HSEsol run on In₃Ga₂AlAs₆ (space group C2, #5) finished: theoretical band gap = 0.87 eV
PBE0 run on PbCd₅S₂Se₄ (space group Cm, #8), uniaxial [010] strain of -0.75% finished: theoretical band gap = 2.18 eV
HSE06@PBE run on Al₃Si₆N₁₁ (space group P4bm, #100) finished: theoretical band gap = 2.44 eV
hybrid DFT (HSE06) run on LaPbAlTiO₆ (space group P4/nmm, #129) finished: theoretical band gap = 2.77 eV
DFT (r2SCAN) run on ordered In₀.₆Ga₀.₂Al₀.₂N (space group R3m, #160) finished: theoretical band gap = 0.59 eV
DFT (LDA) run on LaScO₃ (space group C2/m, #12) finished: theoretical band gap = 3.60 eV; vs measured: LaScO3 (Pnma): band gap 6.0 eV (onset of optical conductivity)
PW91 run on Mg3Cd (space group Pm-3m), on the lattice of Mg3Tm finished: theoretical band gap = 0.00 eV
DFT (LDA) run on ordered InTe₀.₅Se₀.₂₅S₀.₂₅ (space group P3m1, #156), -1.5% equibiaxial strain in (0001) finished: theoretical band gap = 0.24 eV
B3LYP run on ZnO (space group F4̄3m, #216) finished: theoretical band gap = 2.43 eV; vs measured: band gap 3.27 eV (zinc blende)
optB88-vdW run on Tl₂GeCl₃I₃ (space group R3m, #160), +1.5% equibiaxial strain in (0001) finished: theoretical band gap = 0.00 eV
r2SCAN+rVV10 run on ZnSn₃O₄ (space group P4mm, #99), at 2 GPa finished: theoretical band gap = 0.85 eV
DFT (PBEsol) run on Au2BiGaO4 (space group P-3m1) finished: theoretical band gap = 0.25 eV